Simulation summary

compound, symmetry, case, functional, remark, result, observed
Ga2SiTe, I-42d, -, DD-r2SCANH+SOC, -, computed widest gap near the Fermi level 1.313 eV; computed gap between filled and empty levels 1.313 eV, -
BaSe3, Pc, "neutral Ba monovacancy, 32-atom cell", DFT-HSE06, -, computed widest gap near the Fermi level 1.294 eV; computed gap between filled and empty levels 0.000 eV, "undoped BaSe3 (P-421m): band gap = 1.6 eV (powder, optical absorption edge)"
elpasolite Rb2NaInF6, -, "substitutional Mn impurity at the Na site, 1 in 4", DSH, "doubtful: the moment doesn't fit the electron count, so bands are partly filled on this k-mesh", computed widest gap near the Fermi level 7.859 eV; computed gap between filled and empty levels 0.000 eV; net spin moment of the cell 5 μB; largest spin moment on one atom 4.582 μB, -
HfCl2Br2, P2/c, "substitutional Bi impurity at the Hf site, 1 in 6", MS-B86bl, -, computed widest gap near the Fermi level 3.277 eV; computed gap between filled and empty levels 0.147 eV, -